Simulation summary

| formula | space group | system | measured | method | result |
|---|---|---|---|---|---|
| ordered AlP0.875As0.125 | #8 | - | - | GFN1-xTB (tight binding) | volume 22.8 Å^3/atom |
| Cu2CaGe2 | #139 | - | - | DFT (PBEsol) | DOS within ~0.2 eV of EF 0.303 states/eV per atom |
| ordered Ba0.5Sr0.5TiO3 | #225 | pressure: 7.5 GPa | Ba0.5Sr0.5TiO3 (alloy, Pm-3m): smallest direct gap 3.96 eV (film, optical transmittance) | DFT-LDA | calculated minimum vertical band gap 1.783 eV |
| Ba2TiSnO6 | P4/mmm | -0.75% biaxial strain in the (001) plane | - | DFT-LDA | volume 12.9 Å^3/atom |